With PBEsol, we obtain for AlC2Hf (P4/mmm, no. 123) an atomic volume of 11.2 Å³ per atom.
Calculations on alpha-tungsten(VI) chloride (under 2 GPa pressure) with rev-vdW-DF2 yield an atomic volume of 22.6 Å³ per atom. Experimentally, WCl6 (R-3) at ambient pressure has a volume of 25.50 Å³/atom (diffraction).
Calculations on Cs2ScInBr6 (R-3) with PBEsol yield an atomic volume of 36.5 Å³ per atom.
With BEEF-vdW, we obtain for CuAu-ordered CuInS2 (P-4m2) (+1% biaxial strain in the (001) plane) an atomic volume of 22.5 Å³ per atom. In the lab, unstrained CuInS2 (I-42d) shows a volume of 21.22 Å³/atom (diffraction).